First-principles data

| compound | symmetry | case | theory | shear modulus [GPa] | Young's modulus [GPa] | observed |
|---|---|---|---|---|---|---|
| NaAl(CO$_{3}$)$_{2}$ | R$\bar{3}$ | - | r2SCAN | 52 | 128 | - |
| TiCrP | P$\bar{6}$2m | - | r2SCAN | 133 | 329 | - |
| K$_{2}$Te$_{5}$ | C2/m | - | r²SCAN+rVV10 | 9 | 23 | - |
| LaAuSn | P6$_{3}$mc | ISPIN = 1 | r2SCAN | 36 | 94 | - |
| LaPt2B | P6222 | no spin | PBE | 34 | 94 | - |
| La$_{3}$Cr$_{4}$O$_{12}$ | Pmmm | - | PBE | 92 | 237 | - |
| LiCaN | Pnma | - | r²SCAN+rVV10 | 44 | 110 | - |
| LaAgOTe | P4/nmm | - | r²SCAN+rVV10 | 35 | 90 | - |
| LuPd$_{2}$Ga | Fm$\bar{3}$m | - | PBE | 16 | 46 | - |
| Ta$_{3}$As$_{2}$O$_{10}$F | C2 | - | r²SCAN+rVV10 | 37 | 92 | - |
| Ta3Ga2 | P4/mbm | - | r2SCAN | 119.9 | 300 | - |
| Ti$_{2}$CS | P6$_{3}$/mmc | - | PBE | 133 | 321 | shear modulus 129 GPa (polycrystal, sound velocity), Young's modulus 292 GPa (hexagonal MAX phase, polycrystal, 298 K, sound velocities) |
| VCoP | Pnma | ISPIN = 1 | PBE | 121 | 311 | - |
| MoAl$_{5}$ | R$\bar{3}$c | - | PBE | 88 | 212 | - |
| Gd$_{2}$CuO$_{4}$ | Cmce | - | r2SCAN | 45 | 122 | - |
| CuSiO$_{3}$ | Pmma | - | r2SCAN | 28 | 69 | - |
| NaLiGd$_{2}$O$_{4}$ | P2/c | - | r2SCAN | 50 | 129 | - |
| CrNbO$_{4}$ | I4$_{1}$md | - | r²SCAN+U | 107 | 277 | CrNbO4 (alloy, P42/mnm): shear modulus 100 GPa, Young's modulus 253 GPa |
| β-MoB$_{2}$ | - | - | r2SCAN | 237 | 567 | MoB2 (phase not stated): Young's modulus 569 GPa |
| CoPd$_{2}$Be$_{3}$ | P4/mmm | - | r2SCAN | 107 | 272 | - |
| Zr$_{3}$Co | Cmcm | ISPIN = 1 | r2SCAN | 35 | 93 | - |
| layered LiNbO$_{2}$ | - | ISPIN = 1 | r2SCAN | 111 | 273 | - |
| AuMo$_{2}$S$_{4}$Br | Pmc2$_{1}$ | - | r²SCAN+rVV10 | 20 | 51 | - |
| LaTi$_{2}$PtAl$_{5}$ | I4mm | - | r2SCAN | 63 | 159 | - |
| GaTeCl | Pnnm | - | r²SCAN+rVV10 | 15 | 38 | - |
| B27-TiB | - | - | PBE | 190.4 | 437 | Young's modulus 371 GPa |
| Tl$_{2}$S | P$\bar{3}$m1 | - | r²SCAN+rVV10 | 9 | 23 | - |
| rock-salt YbO | - | - | r2SCAN | 95.5 | 231 | - |
| FeBe$_{4}$Al | F$\bar{4}$3m | - | r2SCAN | 151 | 332 | - |
| Ta3AlC2 | P63/mmc | - | PBE | 159 | 387 | - |
| TlEuI$_{3}$ | Cmcm | - | r²SCAN+rVV10 | 6 | 16 | - |
| Si$_{3}$P$_{4}$ | I$\bar{4}$2m | ISPIN = 1 | r2SCAN | 57 | 135 | - |